Calculated properties

We ran TM on TiVRh in #13 and found that its density of states within about 0.4 eV of the Fermi energy is 1.030 states/eV per atom. When Hf4BP3 in Pm-3m is calculated with DFT (PBEsol), the theoretical energy band gap is 0.0 eV. We ran r2SCAN meta-GGA on ZnPbHg4S2Se4 in Cm and found that its formation enthalpy is -0.4 eV per atom. We ran HSE06+D3(BJ) on C₅₄H₅₈Ge₂ in #2 (remark: doubtful) and found that its CBM effective mass is 1.50 m0. We ran r2SCAN+D3(BJ) on LiC2N3 in Cmcm and found that its CBM effective mass is 1.03 m0. When Zn₆S₅Te in #146 is calculated with r2SCAN meta-GGA, the formation enthalpy is -0.9 eV per atom. When Zr₄MoGa₃ in #140 (pressurized to 4 GPa) is calculated with r2SCAN meta-GGA, the theoretical energy band gap is 0.0 eV. We ran MS1 on Cu₂InSn in #26 (remark: doubtful: it includes the strain energy of another functional's geometry) and found that its total energy with respect to the Pmmn structure is 42.63 meV atom⁻¹. We ran r2SCAN+D3(BJ) on S in #63 (pressurized to 1.5 GPa) (remark: doubtful) and found that its CBM effective mass is 0.26 m0. We ran r2SCAN meta-GGA on Nb₅WCo₄ in #123 (+1.5% strain applied along the [001] axis) and found that its density of states within about 0.2 eV of the Fermi energy is 1.113 states/eV per atom, its strain energy is 2.771 meV atom⁻¹ and its uniaxial stress (tension positive) is 3.633 GPa. When MnFe₂Pt₂Ni₅ in #99 (-1.2% strain applied along the [001] axis) is calculated with DFT (PBEsol), the average Poisson strain is 0.515 %. When Ni₃In₂Bi in #191 (P6/mmm site ordering, fraction of unlike pairs = 67%) is calculated with RPA@r2SCAN (remark: doubtful: a label or description may not fit the structure that was computed), the energy relative to the P6̄m2 ordering is 38.70 meV atom⁻¹. When YCu2Sn2 in P4/nmm is calculated with HSE12s, the density of states within about 0.2 eV of the Fermi energy is 0.267 states/eV per atom. We ran r2SCAN meta-GGA on InTe in Fm-3m (+2.4% uniaxial strain along [111]) and found that its density of states within about 0.2 eV of the Fermi energy is 0.484 states/eV per atom, its average Fermi velocity is 9.353 10⁵ m/s, its strain energy is 2.306 meV atom⁻¹ and its uniaxial stress (tension positive) is 1.042 GPa. Experimentally, unstrained Ta2O5 (Amm2) has a band gap of 4.0 eV (powder, diffuse reflectance). When B-Ta₂O₅ (biaxial ε_∥ = +2%, (100) plane) is calculated with HSE06 hybrid DFT, the theoretical E_g (direct) is 4.795 eV, the strain energy is 7.829 meV atom⁻¹ and the direction-averaged in-plane stress σ_ip (positive for tension) is 5.372 GPa. We ran HSE06 hybrid DFT on Gd₃AlO in #115 (pressurized to 1.5 GPa) and found that its theoretical energy band gap is 0.0 eV. When InGaMgO₄ in #160 (biaxial ε_∥ = +0.8%, (0001) plane) is calculated with r2SCAN meta-GGA, the relative change in the (0001) interplanar spacing is -0.725 %. We ran OFR2 on MgY₂Ag in #123 and found that its theoretical energy band gap is 0.0 eV. We ran DFT (PBEsol) on Ga₂AlN₃ in #21 and found that its transverse sound velocity v_t of the polycrystalline aggregate is 4.596 km s⁻¹ and its θ_D from the mean sound velocity is 682.7 K. We ran r2SCAN meta-GGA on Ti₃VO₈ in #21 (biaxial ε_∥ = -0.75%, (100) plane) and found that its direction-averaged in-plane stress σ_ip (positive for tension) is -1.744 GPa. We ran HSE06+D3 on Br₃F in #36 (pressurized to 2 GPa) and found that its longest Br–neighbour distance in the first coordination sphere is 2.750 angstrom and its relative volume change is -18.62 %. We ran HSE06 hybrid DFT on Cs2CdGeTe4 in I-42m and found that its V/N is 40 Å³ per atom. When Cs₂LiBiCl₆ in #225 is calculated with DFT-LDA, the V/N is 27 Å³ per atom. When HfTiSnS₆ in #148 (+0.75% strain applied along the [112̄0] axis) is calculated with HSE06+D3, the theoretical E_g (direct) is 1.565 eV, the strain energy is 0.383 meV atom⁻¹ and the uniaxial stress (tension positive) is 0.849 GPa.